DFT results

HSE06 gives M-YTaO4 (space group C2/c) a lattice thermal conductivity along the a axis at room temperature from the Boltzmann transport equation with HSE06 of 6.45 W m⁻¹ K⁻¹, a κph,b (300 K, HSE06 BTE) of 4.19 W m⁻¹ K⁻¹, a κL along c at room temperature (HSE06, phonon BTE) of 6.28 W m⁻¹ K⁻¹, a thermal-conductivity-weighted median phonon mean free path at room temperature from HSE06 BTE calculations of 20.2 nm, a directionally averaged lattice thermal conductivity κL of the isotopically pure crystal at room temperature from the HSE06 phonon BTE of 5.56 W m⁻¹ K⁻¹ and a Γ_4ph/Γ_total of heat-carrying modes (300 K, BTE, HSE06) of 5.0 %. TASK gives rhombohedral ZnHfO3 (space group R3c, #161) a calculated difference between the minimum direct gap and the fundamental gap with the TASK functional of 0.00 eV. HSE06 gives cubic Sc3MoN4 (space group I-43m, #217) a magnetic moment per atom of 0.00 μB/atom. As measured, Sr2Nb2O7 (Cmc21) has a volume of 13.58 Å³/atom (diffraction). HSE06 predicts that orthorhombic strontium pyroniobate (Sr2Nb2O7) (space group Cmc21, #36) has a mean atomic volume of 13.9 Å³ per atom. an optimally tuned hybrid (PBE-based, with a spin-orbit correction) predicts that LaZn3As3 (space group Pnma) has a calculated Eg^dir − Eg (optimally tuned hybrid) of 0.15 eV. When NbCoSn (F-43m) is measured, the thermal conductivity is 10.8 W/(m K) (polycrystal, 95% dense, 295 K, less the electrons' part, laser flash). Boltzmann equation in r2SCAN predicts that NbCoSn half-Heusler has a fraction of the phonon thermal conductivity carried by interband tunneling at room temperature (r2SCAN BTE) of 0.53 %, a lattice thermal conductivity anisotropy ratio κ_max/κ_min at room temperature (BTE, r2SCAN) of 1.00, a smallest eigenvalue of the κL tensor at room temperature (r2SCAN-BTE) of 22.63 W m⁻¹ K⁻¹, an average relative linewidth ⟨Γ/ω⟩ at room temperature from the r2SCAN phonon Boltzmann equation of 0.57 % and a direction-averaged lattice contribution to the thermal conductivity at room temperature from Boltzmann transport theory at the r2SCAN level of 22.63 W m⁻¹ K⁻¹. When Al2O3 (R-3c) is measured, the thermal conductivity is 0.29 W/(cm K) (ceramic, sintered). Boltzmann equation in r2SCAN gives alpha-aluminium oxide (space group R-3c, #167) a fraction of the phonon thermal conductivity carried by interband tunneling at room temperature (r2SCAN BTE) of 1.71 %, a maximum-to-minimum directional phonon thermal conductivity ratio at room temperature from the r²SCAN functional of 1.1, a κ_lat along the lowest-conductivity axis (T = 300 K, r²SCAN) of 34.67 W m⁻¹ K⁻¹, a r2SCAN average phonon linewidth-to-frequency ratio at room temperature of 0.7 % and a direction-averaged lattice contribution to the thermal conductivity at room temperature from Boltzmann transport theory at the r2SCAN level of 35.85 W m⁻¹ K⁻¹. r2SCAN gives trigonal Ca10(PO4)6S (space group P-3, #147) a maximum acousto-optic figure of merit M2 for longitudinal waves of 0.45 10⁻¹⁵ s³/kg, a maximum n⁷p²/(ρv) for Brillouin scattering of 38.9 10⁻⁹ m² s/kg, a mean refractive index change per unit pressure of 3.16 10⁻³ per GPa and a stress-optical constant C_max of 1.72 per TPa.